Computed values

hexagonal BAs [#194] (+3% uniaxial strain parallel to [11-20]) was studied in DFT-LDA, where its cell volume per atom equals 18 Å³ per atom. Measurements on unstrained BAs (F-43m) find a volume of 13.63 Å³/atom (diffraction).

Within GFN1-xTB (tight binding), TiN [F-43m] is found to have a cell volume per atom of 10 Å³ per atom. In experiments on TiN (Fm-3m), the volume is 9.49 Å³/atom (diffraction).

Within r2SCAN+rVV10, rhombohedral NaAl2As2 [#166] is found to have a cell volume per atom of 22 Å³ per atom.

Within DFT (PBE), tetragonal Cd2CrO4 [#139] (external pressure of 10 GPa) is found to have a cell volume per atom of 11 Å³ per atom.

Within DFT (PBE), monoclinic ordered Ga0.75Al0.25N [#8] is found to have a cell volume per atom of 11 Å³ per atom.

Within PET-OMat-S+D3(BJ) (machine-learned potential), orthorhombic ordered Sc0.5In0.25Ga0.25N [#25] is found to have a cell volume per atom of 11 Å³ per atom.

monoclinic In2GeSiO7 [#8] was studied in DFT (PBE), where its cell volume per atom equals 13 Å³ per atom.

Within DFT (PBE), tetragonal SiZr2NbO8 [#115] is found to have a cell volume per atom of 11 Å³ per atom.

Within MACE-MPA-0 (machine-learned potential), rhombohedral HfTaC2 [#166] is found to have a cell volume per atom of 12 Å³ per atom.

rhombohedral ordered Si3.5Ge1.5C2 [#160] (-2.25% isotropic strain within the (0001) plane) was studied in DFT (PBE), where its cell volume per atom equals 14 Å³ per atom.

monoclinic ordered GaP0.5As0.5 [#8] was studied in GFN1-xTB (tight binding), where its cell volume per atom equals 23 Å³ per atom.

Within r2SCAN meta-GGA, monoclinic Sn6S5Se [#10] is found to have a cell volume per atom of 25 Å³ per atom.